Simulation summary

PBEsol gives Co2NiSi6 (P-3m1, No. 164) (under 6 GPa) a cell volume per atom of 12.2 A^3/atom.
PBE predicts that cubic BaZrO3 (Pm-3m) (-0.75% biaxial strain in the (001) plane) has a lowest Γ-point phonon frequency excluding acoustic modes (imaginary reported as negative) of 95.92 cm⁻¹ and a ⟨ε_∞⟩ of 4.872. In the lab, unstrained BaZrO3 (Pm-3m) shows an electronic permittivity of 4.
PBE predicts that Ru4GeSi3 (R3, No. 146) (+1.5% [0001] uniaxial strain) has a calculated minimum vertical band gap of 0.245 eV.
AM05 predicts that ScTaFe3Pt3 (P-4m2, No. 115) has a net magnetic moment μ of 0.71 μ_B/atom.
SevenNet-l3i5 (machine-learned potential) gives Ta2NbPAs2 (Pm) a cell volume per atom of 18.3 A^3/atom.
r2SCAN0 predicts that Sc2AlN3 (I4/mmm, No. 139) (+2% [110] uniaxial strain) has a calculated energy band gap of 2.39 eV.
MACE-MPA-0 (machine-learned potential) gives MnBiFe2O6 (R3, No. 146) (under 3 GPa) a cell volume per atom of 11.9 A^3/atom.
PBE gives Mg2SSe (P4/mmm, No. 123) (uniaxial [110] strain of +1.5%, laterally clamped) a calculated energy band gap of 2.08 eV.
r2SCAN predicts that NaLi3Cr2O6 (P2/c) has a largest on-site spin moment of 2.160 Bohr magnetons.
PBE predicts that CdSe (Fm-3m, No. 225) has a D_calc of 6.711 g cm⁻³, an average nearest-neighbor distance of 2.871 Å, a unit-cell edge length a of 5.743 Å and an average distance from the Cd site to its 6 nearest neighbors of 2.871 Å. In the lab, CdSe (wurtzite, P63mc) shows a density of 5.63 g/cm³.
PBE gives Ba2ZrHfO6 (P4/mmm, No. 123) (lattice parameters set to Ba2ZrTiO6 values) a calculated energy band gap of 3.37 eV.
PBEsol predicts that In2Ga2SSe3 (P3m1, No. 156) has an average electron effective mass of 0.12 m0.
PBE+SOC gives Zn3SiTe (Pmmm) a density of states N(E) averaged over approximately E_F ± 0.2 eV of 0.266 states/eV per atom.
PBE predicts that SiO2 (Pna21, No. 33) has a cell volume per atom of 15.6 A^3/atom. In the lab, SiO2 (P3121) shows a volume of 12.56 Å³/atom (diffraction).
PBEsol predicts that LiAgGa2S4 (I-42m, No. 121) ((001) plane strained biaxially by +1.2%) (remark: doubtful: the differences between the cells may be largely numerical noise or rounding) has an average electron effective mass of 0.22 m0.
r2SCAN predicts that Cr2Nb2C3Si (P3m1) (+1% biaxial strain in the (0001) plane) has a net magnetic moment μ of 0.48 μ_B/atom.
MACE-MPA-0 (machine-learned potential) gives VNiSi (F-43m, No. 216) ((111) plane strained biaxially by +1.5%) a cell volume per atom of 14.0 A^3/atom.
PBEsol gives AgNaBr2 (R-3m, No. 166) an E_form of -1.02 eV/atom.
rigid-ion Morse (force field) gives tetragonal BaTiO3 (P4mm, No. 99) (-1% [100] uniaxial strain) (remark: doubtful) an E(ε) − E(0) of 0.546 meV/atom and a uniaxial stress (tension positive) of -1.368 GPa.
PBE0@PBE gives YAlO3 (R-3c) (+1% biaxial strain in the (0001) plane) a calculated minimum vertical band gap of 7.697 eV.
r2SCAN predicts that In4Al2B2Sb3As5 (P1, No. 1) has a D_calc of 5.265 g cm⁻³, an average nearest-neighbor distance of 2.378 Å, a unit-cell edge length a of 7.244 Å, a lattice constant b of 7.245 Å and a c of 8.205 Å.
PBE gives a two-dimensional (2D) nanosheet of ZrSnTe4 (in-plane ε_xx = ε_yy = +0.8%) an average nearest-neighbor distance of 2.933 Å, a thickness d from the bottommost to the topmost atom of 3.554 Å, a shortest Te–neighbor distance in the first coordination shell of 2.922 Å and a d_max from Te to its first coordination shell of 3.073 Å.
PBEsol predicts that GePb3C3Sn (Pm, No. 6) ((100) plane strained biaxially by +1%) has a calculated energy band gap of 0.00 eV.
PET-OMAD-S (machine-learned potential) gives ZrTi3O8 (P-4m2, No. 115) a cell volume per atom of 12.0 A^3/atom.
PBE gives Fe2Co2PtNi (P4mm, No. 99) ((001) plane strained biaxially by +3.6%) a cell volume per atom of 12.4 A^3/atom.
SevenNet-l3i5 (machine-learned potential) gives ZnGeN2 (P-6m2) (remark: doubtful: it includes the strain energy of another functional's geometry) an E_form of 0.62 eV/atom.
PBEsol predicts that a sheet of Mo2SSe3 (+2.25% biaxial strain in its plane) has an average nearest-neighbor distance of 2.467 Å, a thickness d from the bottommost to the topmost atom of 3.326 Å, a shortest S–neighbor distance in the first coordination shell of 2.403 Å and a d_max from S to its first coordination shell of 2.412 Å.
PET-OMAD-S (machine-learned potential) gives Cu2NCl (C2) a Voigt–Reuss–Hill shear modulus of 10.74 GPa, a Hill-averaged Young's modulus of 30.99 GPa, a Poisson's ratio (Voigt–Reuss–Hill average) of 0.443, a longitudinal acoustic velocity (polycrystalline average) of 4.485 km/s, a polycrystalline transverse sound velocity of 1.436 km/s and a Debye temperature derived from elastic moduli of 201.6 K.
PBE gives In2PAs (R3m) (+2.4% biaxial strain in the (11-20) plane, other dimensions held) a calculated energy band gap of 0.00 eV.
PBE+D3(BJ) predicts that WMo3S5Se3 (Cm, No. 8) ((100) plane strained biaxially by +1.6%) has a unit-cell edge length a of 25.19 Å, a lattice constant b of 3.249 Å, a c of 5.624 Å, a D_calc of 6.431 g cm⁻³, an average nearest-neighbor distance of 2.442 Å and a shortest W–neighbor distance in the first coordination shell of 2.407 Å.
PET-OMAD-S (machine-learned potential) predicts that epsilon-FeSi (P213, No. 198) (under 4 GPa) has a cell volume per atom of 10.5 A^3/atom.
PBE+D3 predicts that LiCuS (P63/mmc, No. 194) ((0001) plane strained biaxially by +3%) has an average electron effective mass of 0.19 m0.